crystal	symmetry	system	experiment	method	volume per atom [A^3/atom]
orthorhombic Pd3AlPb2Br2	Imm2, No. 44	pressurized to 3 GPa	-	LDA	21.0
orthorhombic Au4In7Sb	Amm2, No. 38	pressurized to 3 GPa	-	LAK	24.7
3C-silicon carbide	-	-	volume = 10.35 Å³/atom (diffraction)	GGA-PBEsol	10.4
Ga3N2As	I-4m2	-3% biaxial strain in the (100) plane	-	PET-OMAD-S (machine-learned potential)	14.1
ScGaO3	Cm	-2.4% biaxial strain in the (010) plane	-	CHGNet 0.3.0 (machine-learned potential)	11.3
Ag2ClBr	P4/mmm	-	-	PET-OMAD-S (machine-learned potential)	19.9
trigonal CSi3	P3m1, No. 156	-	-	GGA-PBE	14.9
BP	Fm-3m	-	BP (F-43m): volume = 11.77 Å³/atom (diffraction)	LDA	9.7
hexagonal carbon dioxide	P6_222, No. 180	pressurized to 12 GPa	CO2 (Pa-3) at ambient pressure: volume = 14.82 Å³/atom (150 K, diffraction)	GGA-PBEsol	7.7
monoclinic ordered NiGe0.25Si0.75	P2_1, No. 4	(001) in-plane biaxial strain of -4.5%	-	GGA-PBEsol	11.8
orthorhombic CdZn2O3	Imm2, No. 44	(100) in-plane biaxial strain of +1.5%	-	GGA-PBE	14.0
rhombohedral ScBiFe2O6	R3, No. 146	ISPIN = 1	-	LDA	10.0
orthorhombic Ga3AlSb2As2	Pmm2, No. 25	(100) in-plane biaxial strain of +1%	-	PET-OMat-S (machine-learned potential)	27.2
tetragonal Ti3Cu2Al2	I4mm, No. 107	(001) in-plane biaxial strain of -1.5%	-	EAM (force field)	15.8
orthorhombic ordered Ge0.25Si0.75	Pmn2_1, No. 31	-	-	r²SCAN	20.8
monoclinic ZrHfGe2Si2	C2, No. 5	-	-	GGA-PBEsol	16.7